First-principles data

rhombohedral Zn3AgSbO6 (No. 167) was studied in GGA-PBEsol, where its heat of formation equals -1.1 eV atom⁻¹. cubic RuWSi (No. 216) was studied in MACE-MPA-0 (machine-learned potential), where its heat of formation equals -0.1 eV atom⁻¹. Within r²SCAN, hexagonal CrSb (No. 194) (initially wurtzite) is found to have a magnetization M of 1.6 μB per atom. cubic MgCa (No. 221) was studied in GGA-PBE, where its volume equals 31 Å³ per atom. Within GGA-PBE, orthorhombic MnCrTe2 (No. 51) (Pmma before structural optimization) is found to have a heat of formation of -0.1 eV atom⁻¹. Within PBE+U, perovskite RbMnF3 (Pm-3m) (-3% biaxial strain in the (001) plane) is found to have a max. atomic spin moment ms of 4.608 μ_B. tetragonal FeCl2 (No. 136) (-2.4% equibiaxial strain in (001), other strain components zero) was studied in GGA-PBE (remark: not the ground state; doubtful), where its D(E) averaged from about 0.2 eV below to about 0.2 eV above EF equals 1.135 states/eV per atom and its energy difference ΔE with respect to the unstrained lattice equals 6.449 meV per atom. Within GGA-PBEsol, Mo6InS8 (R-3) (-2.25% biaxial strain in the (0001) plane, other dimensions held) is found to have an energy difference ΔE with respect to the unstrained lattice of 9.864 meV per atom and a mean in-plane normal stress in the tension-positive convention of -4.217 GPa. Within PBE+D3(BJ), In3GaSe4 (P3m1) (+1.8% shear strain between [1-100] and [0001]) is found to have a mean distance to the closest neighbouring atom of 2.616 angstrom, a minimum first-shell distance around In of 2.626 angstrom and a distance from indium to the furthest atom in its first coordination sphere of 2.789 angstrom. Within GGA-PBEsol, orthorhombic Ga2Tl2SeTe3 (No. 63) is found to have a relative energy vs. Fmm2 ordering of -1.419 meV per atom. Within GGA-PBE, orthorhombic ZrHfGe2O8 (No. 21) (constrained to the HfZrTi2O8 lattice) is found to have an electron effective mass m* of 0.55 m_e. Within rigid-ion Morse (force field), MgZn2O3 (Cmc21) (+0.8% uniaxial strain along [010]) is found to have a volume of 12 Å³ per atom. trigonal Al2CuPt (No. 164) was studied in PET-OMAD-S (machine-learned potential), where its volume equals 16 Å³ per atom. Zn4Se2STe (Pm) (+1.5% biaxial strain in the (010) plane, other dimensions held) was studied in GGA-PBE, where its directionally averaged hole effective mass (harmonic mean) equals 0.238 m_e. monoclinic AlY2Sc2N5 (No. 12) was studied in r²SCAN, where its directionally averaged hole effective mass (harmonic mean) equals 0.419 m_e. Within B3LYP, tetragonal GaSc3YN5 (No. 107) (constrained to the YSc3InN5 lattice) is found to have a calculated bandgap of 1.8 eV. hexagonal WMo2N3 (No. 187) was studied in PET-OMat-S (machine-learned potential), where its lowest zone-center optical phonon frequency (negative if imaginary) equals 77.17 cm^-1. rhombohedral WRu3O8 (No. 148) (+2.4% equibiaxial strain in (0001), other strain components zero) was studied in GGA-PBEsol, where its D(E) averaged from about 0.4 eV below to about 0.4 eV above EF equals 0.677 states/eV per atom and its mean in-plane normal stress in the tension-positive convention equals 15.06 GPa. Within GGA-PBEsol, rhombohedral FeLa2BaO6 (No. 148) (remark: doubtful: the gap is so narrow that the bands may be crossed or inverted) is found to have a calculated bandgap of 0.0 eV. Within r²SCAN, Li3OCl (Pm-3m) is found to have a calculated minimum direct band gap of 5.561 eV. Experimentally, Ag (Fm-3m) has a volume of 16.87 Å³/atom (diffraction). Within RPBE, cubic Ag (No. 229) is found to have a volume of 19 Å³ per atom. tetragonal ZrSrO2Te (No. 123) was studied in GGA-PBE, where its heat of formation equals -2.2 eV atom⁻¹. W2SSe3 (P3m1) was studied in rev-vdW-DF2, where its volume equals 20 Å³ per atom. monoclinic La4O4SSe (No. 10) was studied in GGA-PBE, where its heat of formation equals -3.2 eV atom⁻¹.